Simulation summary

formula  space group  system  theory  remark  theoretical smallest valence-to-conduction band gap at the same k-point [eV]  expt.
GeSb2Te4  -  sheet, -1% uniaxial strain in its plane, at right angles to a shortest lattice vector  PBEsol  -  0.528  -
C2 Cs2 Pt1  P-3m1, No. 164  +1.5% [0001] uniaxial strain  PBE  -  1.422  -
zinc silicon nitride  R-3m, No. 166  -  PBE  -  2.705  -
Ge3 Si12 Sn1  Cm, No. 8  -  HSE06@PBE  doubtful: the step to a band edge, which was taken from another method's bands, may not hold here  0.962  -
Mg1 S1 Se1 Zn1  R3m, No. 160  -  HSE06  -  2.014  -
Pt1 Se4 Zr1  P2/c, No. 13  -1% (100) biaxial strain  HSE06@PBE  -  0.941  -
La1 Mn1 O1 P1  P4/nmm, No. 129  at p = 4 GPa  LDA  -  0.453  La1 Mn1 O1 P1 (P4/nmm) at ambient pressure: band gap = 1.0 eV (295 K, infrared transmission)
Li2BiNbO6  R-3  at 4 GPa  HSE06@PBE  -  3.191  -
Ga2 O7 Zn4  P6_3/mmc, No. 194  -  PBE0@PBE  -  3.576  -
double perovskite Ba2ScNbO6  Fm-3m  -  PBEsol  -  2.666  -
ZrSn3S8  -  sheet, +1.5% uniaxial strain in its plane, at right angles to a shortest lattice vector  LDA  -  1.030  -
lead hafnate  Pm-3m, No. 221  same cell size and shape as PbTiO3  PBE  -  2.451  unstrained PbHfO3 (perovskite, Pbam): band gap = 3.4 eV (optical measurement)
α-HgI2  P42/nmc  -  GW (G0W0 from PBE)  -  2.024  band gap = 2.13 eV (tetragonal, 300 K, direct)
Se5 Te3 W4  Cm, No. 8  +1.6% (100) biaxial strain  r²SCAN+rVV10  -  0.761  -
Hg1 I1 P1 Zn1  Pmm2, No. 25  +1% (001) biaxial strain  PBE+D3(BJ)  -  1.239  -
Mg7S5Se2  I-4m2  -  PBEsol  -  2.844  -